First-principles data

Within PBE, BeY3PS4 (P-43m, cubic) is found to have a cell volume per atom of 23 Å³ per atom. BaSnHfTiO6 (F-43m, cubic) was studied in RPBE, where its hole effective mass m_h* harmonically averaged over directions equals 0.903 m_e. Within PBEsol, CaMgS2 (Imma, orthorhombic) is found to have a formation energy of -1.8 eV atom⁻¹. B2 NiAl (Pm-3m, cubic) was studied in LDA (VWN), where its DOS within ~0.2 eV of E_F equals 0.406 states/eV per atom. Ta5TiC6 (C2/m, monoclinic) was studied in optB88-vdW, where its DOS within ~0.4 eV of E_F equals 0.321 states/eV per atom. GeSi3 (R3m, rhombohedral) (+2% biaxial strain in the (0001) plane, other dimensions held) was studied in PBEsol, where its minimum optical phonon frequency ω_min at the Γ point (imaginary modes negative) equals 91.40 cm⁻¹. Within PBEsol, AgLi2CuS2 (P-6m2) is found to have an a of 4.058 Å, a c-axis length of 6.569 Å, a density of 4.422 g/cm^3, an average nearest-neighbor distance of 2.511 Å, a min. Ag–1NN distance of 2.343 Å and a distance from Ag to its farthest first-shell neighbor of 2.343 Å. Within PBEsol, AlAsO4 (P3221) (remark: doubtful) is found to have a hole effective mass m_h* harmonically averaged over directions of 4.007 m_e. Within PBEsol, Ti3Pt (Pm-3n, cubic) is found to have a DOS within ~0.2 eV of E_F of 1.236 states/eV per atom. Measurements on unstrained HfO2 (phase not stated) find an electronic permittivity of 4 (from refractive index squared) and a refractive index of 2.08 (at 600 nm, 298 K). Within PBEsol, rutile HfO2 (+1.6% biaxial strain in the (001) plane, other dimensions held) is found to have a minimum optical phonon frequency ω_min at the Γ point (imaginary modes negative) of 95.15 cm⁻¹, a direction-averaged optical dielectric constant of 4.712, a direction-averaged n(0) of 2.171 and a linear birefringence (e-ray index minus o-ray index) of 0.138. In experiments on unstrained ZnS (10-layer polytype, P63mc), the volume is 19.76 Å³/atom (diffraction). 6H-ZnS (P6_3mc, hexagonal) (-1.5% biaxial strain in the (0001) plane) was studied in PBE, where its cell volume per atom equals 20 Å³ per atom. Within PBEsol, CoCu3Al3 (R3m, rhombohedral) is found to have an a of 2.693 Å, a c-axis length of 42.18 Å, a density of 6.213 g/cm^3, an average nearest-neighbor distance of 2.507 Å, a min. Cu–1NN distance of 2.539 Å and a distance from Cu to its farthest first-shell neighbor of 2.693 Å.